Computed values

According to DFT-r2SCAN, NbWAlC in P63mc, hexagonal has a density of electronic states g(E) within roughly 0.2 eV on either side of the Fermi level of 0.380 states/eV per atom.
According to DFT-r2SCAN, AlB2-type ScB2 in P6/mmm has a density of electronic states g(E) within roughly 0.2 eV on either side of the Fermi level of 0.273 states/eV per atom and a mean carrier speed at the Fermi energy of 6.398 10⁵ m/s.
At the LDA (VWN) level, Pt2CuAg in P4/mmm, tetragonal shows a density of electronic states g(E) within roughly 0.2 eV on either side of the Fermi level of 0.861 states/eV per atom and a mean carrier speed at the Fermi energy of 3.988 10⁵ m/s.
According to DFT-r2SCAN, hcp Cd in P63/mmc, hexagonal has a density of electronic states g(E) within roughly 0.2 eV on either side of the Fermi level of 0.222 states/eV per atom, a mean carrier speed at the Fermi energy of 13.96 10⁵ m/s, an orientationally averaged unscreened plasma frequency of 7.913 eV, a basal-plane Drude plasma energy ħω_p of 7.683 eV, an intraband plasma energy for polarisation parallel to the c axis of 8.354 eV and a ρ × λ (directional average) of 12.57 10⁻¹⁶ Ω m².
According to LDA (VWN), LiRhAl2 in Fm-3m, cubic (cell parameters taken from LiRhGa2) has a density of electronic states g(E) within roughly 0.2 eV on either side of the Fermi level of 0.367 states/eV per atom and a mean carrier speed at the Fermi energy of 8.127 10⁵ m/s.
According to DFT-PBE, ε-TiH2 has a density of electronic states g(E) within roughly 0.2 eV on either side of the Fermi level of 0.403 states/eV per atom, a mean carrier speed at the Fermi energy of 2.400 10⁵ m/s, an orientationally averaged unscreened plasma frequency of 3.098 eV, a basal-plane Drude plasma energy ħω_p of 3.018 eV, an intraband plasma energy for polarisation parallel to the c axis of 3.253 eV and a ρ × λ (directional average) of 15.18 10⁻¹⁶ Ω m².
At the DFT-r2SCAN level, gamma′-TaCo3 shows a density of electronic states g(E) within roughly 0.2 eV on either side of the Fermi level of 0.673 states/eV per atom, a mean carrier speed at the Fermi energy of 3.131 10⁵ m/s, an orientationally averaged unscreened plasma frequency of 4.456 eV and a ρ × λ (directional average) of 10.80 10⁻¹⁶ Ω m².
According to DFT (LDA), Li in Im-3m (-0.75% biaxial strain in the (111) plane) has a density of electronic states g(E) within roughly 0.2 eV on either side of the Fermi level of 0.490 states/eV per atom, a mean carrier speed at the Fermi energy of 8.191 10⁵ m/s, an orientationally averaged unscreened plasma frequency of 6.689 eV, a basal-plane Drude plasma energy ħω_p of 6.704 eV, an intraband plasma energy for polarisation parallel to the c axis of 6.660 eV and a ρ × λ (directional average) of 9.346 10⁻¹⁶ Ω m². In experiments on unstrained Li (Im-3m), the plasma energy is 6.4 eV (Drude fit to optical data).
According to DFT-PBEsol, NbCo2Al in P4/mmm (on the lattice of NbRu2Al) has a density of electronic states g(E) within roughly 0.2 eV on either side of the Fermi level of 0.636 states/eV per atom, a mean carrier speed at the Fermi energy of 2.616 10⁵ m/s, a spin polarization near EF of 62.12 % and a maximum local spin moment of 1.021 Bohr magnetons. Experimentally, unstrained NbCo2Al (Fm-3m) has an ordered moment of 0.67 μB (for Co).
At the DFT-r2SCAN level, alpha-Zr (under 4.5 GPa) shows a density of electronic states g(E) within roughly 0.2 eV on either side of the Fermi level of 0.825 states/eV per atom and a mean carrier speed at the Fermi energy of 3.864 10⁵ m/s.
According to LAK, AgBiTe2 in R-3m, rhombohedral has a density of electronic states g(E) within roughly 0.2 eV on either side of the Fermi level of 0.102 states/eV per atom.
At the DFT (LDA) level, Heusler LiAg2Sn shows a density of electronic states g(E) within roughly 0.2 eV on either side of the Fermi level of 0.232 states/eV per atom and a mean carrier speed at the Fermi energy of 11.94 10⁵ m/s.
At the DFT-PBEsol level, bcc Na (+0.5% (110) biaxial strain) shows a density of electronic states g(E) within roughly 0.2 eV on either side of the Fermi level of 0.459 states/eV per atom, a mean carrier speed at the Fermi energy of 10.69 10⁵ m/s, an orientationally averaged unscreened plasma frequency of 6.010 eV, a ρ × λ (directional average) of 14.04 10⁻¹⁶ Ω m², an energy difference ΔE with respect to the unstrained lattice of 0.023 meV atom⁻¹ and an avg. in-plane stress (+ = tension) of 0.044 GPa. Experiment gives unstrained Na (Im-3m) a plasma energy of 5.7 eV (Drude fit to optical data).
According to DFT-PBE, W2CoB2 in Immm has a density of electronic states g(E) within roughly 0.2 eV on either side of the Fermi level of 0.473 states/eV per atom.
According to DFT-PBEsol, IrCuIn2 in P4/mmm, tetragonal has a density of electronic states g(E) within roughly 0.2 eV on either side of the Fermi level of 0.528 states/eV per atom, a mean carrier speed at the Fermi energy of 4.397 10⁵ m/s, an orientationally averaged unscreened plasma frequency of 4.763 eV, a basal-plane Drude plasma energy ħω_p of 4.813 eV, an intraband plasma energy for polarisation parallel to the c axis of 4.662 eV and a ρ × λ (directional average) of 12.65 10⁻¹⁶ Ω m².
According to DFT-r2SCAN, Ta3HfC4 in Pm-3m, cubic has a density of electronic states g(E) within roughly 0.2 eV on either side of the Fermi level of 0.268 states/eV per atom, a G_Hill of 238.5 GPa, an aggregate Young's modulus Y (VRH) of 572.0 GPa, an elastic stiffness coefficient c11 of 719.7 GPa, an elastic stiffness coefficient c12 of 115.7 GPa and an elastic stiffness coefficient c44 of 203.5 GPa.
At the DFT-r2SCAN level, Ni3N in P6322 shows a density of electronic states g(E) within roughly 0.2 eV on either side of the Fermi level of 0.527 states/eV per atom.
At the DFT-PBE level, Re3Os in Pm-3n, cubic shows a density of electronic states g(E) within roughly 0.2 eV on either side of the Fermi level of 0.798 states/eV per atom.
At the DFT-PBEsol level, WSiC2 in P63mc, hexagonal shows a density of electronic states g(E) within roughly 0.2 eV on either side of the Fermi level of 0.362 states/eV per atom, a G_Hill of 115.1 GPa, an aggregate Young's modulus Y (VRH) of 296.8 GPa, an elastic stiffness coefficient c11 of 412.9 GPa, an elastic stiffness coefficient c12 of 153.4 GPa and an elastic stiffness coefficient c13 of 125.3 GPa.
At the DFT-r2SCAN level, TiS in P63/mmc shows a density of electronic states g(E) within roughly 0.2 eV on either side of the Fermi level of 0.629 states/eV per atom and a mean carrier speed at the Fermi energy of 2.706 10⁵ m/s.
At the DFT-r2SCAN level, CaCuO2 in P4/mmm (at 5 GPa) shows a density of electronic states g(E) within roughly 0.2 eV on either side of the Fermi level of 0.169 states/eV per atom, a mean carrier speed at the Fermi energy of 6.881 10⁵ m/s, an orientationally averaged unscreened plasma frequency of 4.445 eV, a basal-plane Drude plasma energy ħω_p of 5.425 eV, an intraband plasma energy for polarisation parallel to the c axis of 0.633 eV and a ρ × λ (directional average) of 17.95 10⁻¹⁶ Ω m².
At the DFT-PBEsol level, B2 MgAg in Pm-3m shows a density of electronic states g(E) within roughly 0.2 eV on either side of the Fermi level of 0.280 states/eV per atom, a mean carrier speed at the Fermi energy of 12.72 10⁵ m/s, a G_Hill of 31.95 GPa, an aggregate Young's modulus Y (VRH) of 83.64 GPa, an elastic stiffness coefficient c11 of 91.04 GPa and an elastic stiffness coefficient c12 of 63.86 GPa. Measurements on it find a C11 of 83.8 GPa (beta', single crystal, 300 K) and a C12 of 56.4 GPa (at 300 K, by ultrasonic pulse-echo, on a single crystal).
According to DFT-r2SCAN, B2 NiAl has a density of electronic states g(E) within roughly 0.2 eV on either side of the Fermi level of 0.400 states/eV per atom and a mean carrier speed at the Fermi energy of 7.225 10⁵ m/s.
According to optB88-vdW, Zr2HfC3 in I4/mmm, tetragonal (cell parameters taken from Zr2TaC3) has a density of electronic states g(E) within roughly 0.2 eV on either side of the Fermi level of 0.134 states/eV per atom.
According to r2SCAN+SOC, HfZrW2N4 in I-4m2, tetragonal has a density of electronic states g(E) within roughly 0.2 eV on either side of the Fermi level of 0.507 states/eV per atom.
According to AM05, HfBr2 in Fm-3m, cubic has a density of electronic states g(E) within roughly 0.2 eV on either side of the Fermi level of 1.505 states/eV per atom.
At the DFT-PBEsol level, ZrCu2Zn in Fm-3m shows a density of electronic states g(E) within roughly 0.2 eV on either side of the Fermi level of 0.337 states/eV per atom, a mean carrier speed at the Fermi energy of 5.554 10⁵ m/s, a G_Hill of 46.22 GPa, an aggregate Young's modulus Y (VRH) of 124.8 GPa, an elastic stiffness coefficient c11 of 175.9 GPa and an elastic stiffness coefficient c12 of 119.8 GPa.
At the revTPSS level, B2 TiOs in Pm-3m, cubic shows a density of electronic states g(E) within roughly 0.2 eV on either side of the Fermi level of 0.186 states/eV per atom and a mean carrier speed at the Fermi energy of 7.714 10⁵ m/s.
According to DFT-PBEsol, Zr2Ni in I4/mcm (-1.2% uniaxial strain along [100]) has a density of electronic states g(E) within roughly 0.2 eV on either side of the Fermi level of 1.012 states/eV per atom, an orientationally averaged unscreened plasma frequency of 3.381 eV, a ρ × λ (directional average) of 12.41 10⁻¹⁶ Ω m², an energy difference ΔE with respect to the unstrained lattice of 0.622 meV atom⁻¹ and a σ (uniaxial, tension positive) of -0.984 GPa.
At the DFT-r2SCAN level, TiWAl2 in P4/mmm, tetragonal (cell parameters taken from TiCuAl2) shows a density of electronic states g(E) within roughly 0.2 eV on either side of the Fermi level of 0.790 states/eV per atom.
At the WC level, HfPd2Al in Fm-3m, cubic (cell parameters taken from HfCu2Al) shows a density of electronic states g(E) within roughly 0.2 eV on either side of the Fermi level of 0.555 states/eV per atom and a mean carrier speed at the Fermi energy of 4.627 10⁵ m/s.
At the DFT-r2SCAN level, TiCu in P4/mmm, tetragonal (cell parameters taken from TiAl) shows a density of electronic states g(E) within roughly 0.2 eV on either side of the Fermi level of 0.872 states/eV per atom, a mean carrier speed at the Fermi energy of 4.367 10⁵ m/s and a spin polarization near EF of 14.72 %.